Simulation summary

crystal & symmetry & case & functional & result & experimental value \\
\hline
rhombohedral Cd₂Ra₃O₃S₂ & R3m & gap: HSE06, wavelength: 589, thickness: 500 & r²SCAN+rVV10 with independent particles and HSE06's gap, at long wavelengths & n(0) (IPA) 2.11; static birefringence Δn (IPA) 0.112 & - \\
LaGaGe & P-6m2 & no spin & r²SCAN & ΔEf -0.83 eV per atom & - \\
orthorhombic LaSeCl & Pnma & - & r²SCAN+D3 & ΔEf -2.61 eV per atom & - \\
MnFe3As2 & P4mm & - & r²SCAN & D_calc 7.23 g/cc; E_compound − E_competing phases 30 meV per atom; atomization energy per atom 3.98 eV per atom; density of states at the Fermi level 0.48 per eV per atom & - \\
tetragonal Hg₃Cl₂ & I4/mmm & - & r²SCAN+D3 & D_calc 6.92 g/cc; E_compound − E_competing phases 90 meV per atom & - \\
hexagonal U₄SeS & P-6m2 & - & r²SCAN & V/N 20.3 A^3/atom & - \\
tetragonal CsN₃ & - & - & r²SCAN+rVV10 & D_calc 3.46 g/cc; E_compound − E_competing phases -20 meV per atom; atomization energy per atom 4.04 eV per atom & density 3.5 g/cm³ (approximate) \\
rhombohedral Fe₁₁Na₂O₁₇ & R-3m & - & r²SCAN+U & highest magnetic moment on any atom 3.94 μ_B; Js 0.00 T; energy change from FM to the most stable non-FM ordering -226 meV per magnetic atom & - \\
monoclinic Sc₅Lu₇O₁₈ & P2₁/c & - & HSE & ΔEf -3.64 eV per atom & - \\
tetragonal AgMnBaSb₂ & I-4m2 & - & GGA-PBE & D_calc 6.51 g/cc; E_compound − E_competing phases 80 meV per atom; atomization energy per atom 3.14 eV per atom; density of states at the Fermi level 0.27 per eV per atom & - \\
orthorhombic Zn₁₁Y₃ & Immm & - & r²SCAN & V/N 17.4 A^3/atom & - \\
triclinic Lu₂O₅S & P-1 & - & HSE & theoretical smallest direct gap 6.32 eV & - \\
KMo3Te3F & P63/m & - & r²SCAN+rVV10 & D_calc 6.11 g/cc; E_compound − E_competing phases 148 meV per atom; atomization energy per atom 4.22 eV per atom & - \\
triclinic Fe₂Na₃N₄ & P-1 & - & r²SCAN & highest magnetic moment on any atom 2.22 μ_B; Js 0.00 T & - \\
Na2PtSe2 & Cmmm & - & r²SCAN+rVV10 & D_calc 5.73 g/cc; atomization energy per atom 3.65 eV per atom & - \\
orthorhombic Li₃K₂I₅ & Immm & - & r²SCAN+rVV10 & ΔEf -1.42 eV per atom & - \\
cubic BeMg₃Se₄ & P-43m & - & HSE & net magnetic moment μ 0.00 μ_B/atom & - \\
orthorhombic PbSbO₂Br & Cmcm & - & r²SCAN+rVV10 & V/N 19.6 A^3/atom & - \\
tetragonal Cd₄BaRaAs₄ & P4/mmm & - & HSEsol & net magnetic moment μ 0.00 μ_B/atom & - \\
triclinic TaHf₂LuO₈ & P1 & - & r²SCAN & ΔEf -3.63 eV per atom & - \\
orthorhombic NiSmO₃ & Pnma & - & r²SCAN+U & V/N 10.9 A^3/atom & volume 10.96 Å³/atom (diffraction) \\
ReCo2Be20 & Fd-3m & - & r²SCAN & shear modulus of elasticity 144 GPa; E 331 GPa & - \\
hexagonal Zn₂CuCa₂P₃ & P6₃/mmc & - & r²SCAN+rVV10 & net magnetic moment μ 0.00 μ_B/atom & - \\
orthorhombic AlMnSi & Fdd2 & - & r²SCAN & highest magnetic moment on any atom 1.69 μ_B; Js 0.00 T; energy change from FM to the most stable non-FM ordering -247 meV per magnetic atom & - \\